monoclinic NaMgGaO3 (C2/c) was studied in MACE-MPA-0 (machine-learned potential), where its cell volume per atom equals 12 Å3/atom.
rhombohedral Sb (R-3m) (at 0.5 GPa) was studied in DFT (PBEsol) (remark: without LO-TO splitting), where its highest Γ-point phonon frequency equals 139 cm-1. In the lab, Sb (R-3m) at ambient pressure shows a highest zone-centre phonon of 150.8 cm⁻¹ (single crystal, 290 K, femtosecond pump-probe reflectivity).
monoclinic WTi3Si2Ge2 (Pm) was studied in WC, where its electronic DOS in a window of about ±0.2 eV centered on the Fermi energy equals 0.524 states/eV per atom.
Within MACE-MPA-0 (machine-learned potential), tetragonal Hf2GeSiO8 (I-4) is found to have a cell volume per atom of 10 Å3/atom.
Within PBE+U, monoclinic Sr2Fe2F9 (P2_1) is found to have a theoretical E_CBM − E_VBM over the mesh k-points only (may exceed the true E_g, taken as 0 if below 0.1 eV) of 1.62 eV.
Within DFT-LDA, tetragonal Pb2TiTaO6 (P4/mmm) (remark: doubtful) is found to have a maximum site-projected spin moment of 0.000 μB.
Within MACE-MPA-0+D3(BJ) (machine-learned potential), MgZn2O3 (Cm) (+1% biaxial strain in the (010) plane) is found to have an E_strained − E_unstrained of 1.353 meV per atom and a mean in-plane stress (negative in compression) of 1.817 GPa.
Ca2ZrRuO6 (C2/m) was studied in DFT (PBE), where its net magnetic moment μ equals 0.2 μ_B/atom.
Within DFT-LDA, rhombohedral ordered Ge0.4Si0.6 (R-3m) ((11-20)-plane biaxial strain: +3%) is found to have an E_strained − E_unstrained of 22.02 meV per atom and a mean in-plane stress (negative in compression) of 5.511 GPa.
Within DFT-LDA, orthorhombic PtGe2 (Cmce) is found to have a wavenumber of the lowest-lying optical phonon at the Brillouin zone centre (negative if imaginary) of 60.61 cm-1.
Within r2SCAN+SOC, trigonal Ti3W3Al2C4 (P-3m1) ((10-10)-plane biaxial strain: -2.25%) is found to have an electronic DOS in a window of about ±0.4 eV centered on the Fermi energy of 0.312 states/eV per atom.
tetragonal AgPb4O4Cl (P4/n) ((001)-plane biaxial strain: -0.75%) was studied in rev-vdW-DF2, where its unit-cell edge length a equals 8.191 Å, its lattice constant c equals 6.325 Å, its ρ_calc equals 8.109 g cm⁻³, its average nearest-neighbor distance equals 2.293 Å, its shortest Pb–neighbor distance in the first coordination shell equals 2.238 Å and its maximum first-shell Pb–neighbour separation r_max equals 2.290 Å. Experiment gives unstrained AgPb4O4Cl (P4/n) a = 8.197, c = 6.257 Å (diffraction).
chalcopyrite MgSiN2 (+0.5% [001] uniaxial strain) was studied in DFT (PBE), where its direction-averaged hole mass m_h (harmonic mean) equals 1.468 m_0.
rhombohedral NaLiBi2O6 (R3) was studied in PBEsol+D3(BJ), where its theoretical smallest direct gap equals 0.615 eV.
W4AlN5 (I4/m) (at 3 GPa) was studied in r2SCAN meta-GGA, where its cell volume per atom equals 10 Å3/atom.
rhombohedral ordered Si0.5Ge0.5 (R-3m) ((11-20)-plane biaxial strain: -1%) was studied in MACE-MPA-0 (machine-learned potential), where its wavenumber of the lowest-lying optical phonon at the Brillouin zone centre (negative if imaginary) equals 82.76 cm-1.
Within DFT (PBE), beta-quartz GeO2 (P6222) is found to have a ΔE relative to I-4m2 of 58.25 meV per atom.
rhombohedral Mg2SnGeO6 (R3) (-0.8% [1-100] uniaxial strain) was studied in MACE-MPA-0 (machine-learned potential), where its E_strained − E_unstrained equals 0.516 meV per atom and its stress along the uniaxial loading direction (positive for tension) equals -1.900 GPa.
Within DFT-LDA, orthorhombic Ga2AlPAs2 (Imm2) (-1.2% [001] uniaxial strain) is found to have an E_strained − E_unstrained of 0.798 meV per atom and a stress along the uniaxial loading direction (positive for tension) of -0.970 GPa.
Within PET-OMAD-S+D3(BJ) (machine-learned potential), orthorhombic BaTiO3 (Amm2) ((010)-plane biaxial strain: +2%) is found to have a cell volume per atom of 13 Å3/atom. Measurements on unstrained BaTiO3 (Amm2) find a volume of 12.87 Å³/atom (diffraction).
Within MACE-MPA-0 (machine-learned potential), cubic CaTi2SnO6 (Fm-3m) is found to have a cell volume per atom of 12 Å3/atom.
rhombohedral TaHfSi2 (R-3m) was studied in r2SCAN meta-GGA, where its density of states at the Fermi level equals 0.545 states/eV per atom and its Fermi velocity averaged over the Fermi surface equals 5.484 10⁵ m/s.
rhombohedral Al2O3 (R-3) was studied in r2SCAN+D3(BJ), where its cell volume per atom equals 9 Å3/atom. Measurements on Al2O3 (R-3c) find a volume of 8.50 Å³/atom (diffraction).
Within DFT (PBE), cubic ordered Si0.375Ge0.625 (P-43m) ((001)-plane biaxial strain: +1%, cell clamped out of plane) is found to have a theoretical bandgap energy of 0.2 eV.
Within MACE-MPA-0 (machine-learned potential), YTiZr2 (P3m1) is found to have a cell volume per atom of 24 Å3/atom.
full-Heusler MnPd2Sb (-0.8% [001] uniaxial strain) was studied in MACE-MPA-0 (machine-learned potential), where its cell volume per atom equals 17 Å3/atom. In the lab, unstrained MnPd2Sb (Fm-3m) shows a volume of 16.57 Å³/atom (diffraction).
Within HSE06@PBE, rhombohedral B5AlN6 (R3) is found to have a theoretical bandgap energy of 6.6 eV.
monoclinic AgInSn (Cm) was studied in revPBE (remark: doubtful), where its Fermi velocity averaged over the Fermi surface equals 10.11 10⁵ m/s.
trigonal Co2NiSi3 (P-3m1) was studied in DFT (PBE), where its cell volume per atom equals 11 Å3/atom.
Within PET-MAD-S 1.6 (machine-learned potential), rhombohedral Sn2Ge2SSe3 (R-3m) ((0001)-plane biaxial strain: +2.4%) is found to have a cell volume per atom of 25 Å3/atom.
Within PBE+U, monoclinic Li2Ti2VO7 (P2_1/m) is found to have a maximum site-projected spin moment of 1.030 μB.
Within r2SCAN+rVV10, M-YNbO4 (+1.5% [001] uniaxial strain) (remark: doubtful) is found to have an average electron effective mass of 1.56 m_0.